Crystal	Space group	System	lab value	Theory	Remark	Theoretical band gap [eV]
vacancy-ordered double perovskite cesium hexaiodotellurate	-	-	optical gap = 1.52 eV (optical)	HSEsol	-	1.8
Th3P4-type Nd$_3$Te$_4$	-	-	-	HSE06	4f levels left out	0.0
clinopyroxene LiCrGe$_2$O$_6$	P2$_1$/c	-	-	LAK	-	3.0
silver orthophosphate	P$\bar{4}$3n	-	-	r2SCAN+rVV10	-	0.6
wurtz-stannite AgCd$_2$GaS$_4$	-	-	band gap = 2.15 eV (300 K)	BEEF-vdW	-	1.1
spinel iron chromium sulfide	Fd$\bar{3}$m	-	-	HSE06	-	1.8
lead hafnate	Pbam	-	band gap = 3.4 eV (perovskite, optical measurement)	optB88-vdW	-	2.7
Cs$_2$CdGe$_3$S$_8$	P2$_1$2$_1$2$_1$	at the r2SCAN+rVV10 geometry	band gap = 3.38 eV (orthorhombic)	HSE06	-	3.4
tetragonal Ru$_2$Ge$_3$	-	-	band gap = 0.34 eV (tetragonal (high-temperature), high-temperature phase, from resistivity, resistivity vs temperature)	r2SCANh	-	0.8
SrMgSnSe$_4$	Fdd2	-	SrMgSnSe4 (orthorhombic): band gap = 1.8 eV	vdW-DF2	-	1.4
KZn4(BO3)3	P2/c, monoclinic	with r2SCAN cell and atomic positions	-	an optimally tuned hybrid with spin-orbit coupling	-	6.6
alpha-NaFeO2-type KBiSe$_2$	-	at the r2SCAN+rVV10 geometry	band gap = 1.09 eV (powder, diffuse reflectance)	evGW0	-	2.0
CeVO4	I41/amd	-	band gap = 1.8 eV (powder, diffuse reflectance)	HSEsol	-	1.8
orthorhombic LaFeO3	Pnma	on the r2SCAN+U structure	-	B3LYP	-	3.6
matlockite-type lead bromofluoride	-	-	-	rev-vdW-DF2	-	2.5
Ba$_2$V$_4$Te$_3$O$_{18}$	C2/c	-	-	LDA	-	2.7